Simulation summary

KCu2TaS4 [Ama2]
functional: r2SCAN+rVV10
formation energy: -0.98 eV/atom

orthorhombic Pt₂Ta [Cmcm]
functional: r2SCAN+rVV10
formation energy: -0.82 eV/atom

rhombohedral Lu₂Ni₂Zn₁₅ [R3̄m]
functional: r²SCAN
formation energy: -0.23 eV/atom

monoclinic Cs₂Te₅ [C2/m]
functional: r2SCAN+rVV10
formation energy: -0.69 eV/atom

hexagonal NbS [P6̄m2]
functional: r²SCAN
formation energy: -1.07 eV/atom

ThNBr [P4/nmm]
functional: optB86b-vdW
formation energy: -2.08 eV/atom

rhombohedral Li₈Tc [R3̄], NSP calculation
functional: r²SCAN
formation energy: 0.31 eV/atom

orthorhombic BrFSn [P2₁2₁2₁]
functional: r2SCAN+rVV10
formation energy: -1.60 eV/atom

trigonal AsBiSTe₂ [P3m1]
functional: r2SCAN+D4
formation energy: -0.14 eV/atom

rhombohedral AlMg₃Sr₂ [R3̄m]
functional: r²SCAN
formation energy: -0.13 eV/atom

rhombohedral CuNiO₆Tm₂ [R3]
functional: r²SCAN
formation energy: -2.39 eV/atom

tetragonal NaNdO₂ [I4₁/amd]
functional: r²SCAN
formation energy: -2.89 eV/atom

orthorhombic In₂Zr [Cmmm]
functional: r²SCAN
formation energy: -0.40 eV/atom
experiment: In2Zr (I41/amd): formation enthalpy = -114.6 kJ/mol, or -0.3959 eV/atom (298 K, drop solution calorimetry in liquid aluminium)

Ta3C2S2 [R-3m]
functional: r²SCAN
formation energy: -0.92 eV/atom

orthorhombic AuC₃N₃Zn [Aem2]
functional: r²SCAN
formation energy: 0.21 eV/atom

monoclinic F₆NO₂P [C2/m]
functional: optB86b-vdW
formation energy: -1.90 eV/atom

orthorhombic Cs₂O₄Os [Cmc2₁]
functional: r²SCAN
formation energy: -1.49 eV/atom

rhombohedral BeF₃Na [R3̄c]
functional: r2SCAN+rVV10
formation energy: -3.27 eV/atom

hexagonal N₂NbSc [P6₃/mmc]
functional: r²SCAN
formation energy: -1.87 eV/atom

Bi2Se3 [C2/c]
functional: r2SCAN+rVV10
formation energy: -0.37 eV/atom
experiment: Bi2Se3 (R-3m): formation enthalpy = -33.5 kcal/mol (298 K, high-temperature calorimetry)

tetragonal BaIn₄Sn₄ [I4/mmm]
functional: r2SCAN+rVV10
formation energy: -0.22 eV/atom

orthorhombic AlAuHf [Pnma]
functional: r²SCAN
formation energy: -0.59 eV/atom

Ca3La3(BO3)5 [P63mc]
functional: r²SCAN
formation energy: -3.27 eV/atom

hexagonal AgRbTe [P6₃/mmc]
functional: r2SCAN+rVV10
formation energy: -0.75 eV/atom

trigonal NbPb₄Se₂ [P3m1]
functional: GGA-PBEsol
formation energy: -0.41 eV/atom

tetragonal Cl₂Pb [P4/nmm]
functional: r²SCAN
formation energy: -1.33 eV/atom
experiment: Cl2Pb (C23, Pnma): formation enthalpy = -359.1 kJ/mol (298 K)

tetragonal N₆RaUV₂ [P4/mmm]
functional: r²SCAN
formation energy: -1.21 eV/atom

monoclinic CaP₅ [P2₁/m]
functional: r²SCAN
formation energy: -0.45 eV/atom

monoclinic O₉Po₃Y₂ [C2]
functional: r²SCAN
formation energy: -2.07 eV/atom

tetragonal Ca₄In₅N₄ [I4/mmm]
functional: r2SCAN+rVV10
formation energy: -0.65 eV/atom

orthorhombic In₂MgTe₃ [Immm]
functional: GGA-PBEsol
formation energy: -0.45 eV/atom

tetragonal BrGe₂La₂ [I4₁/amd]
functional: r2SCAN+rVV10
formation energy: -1.28 eV/atom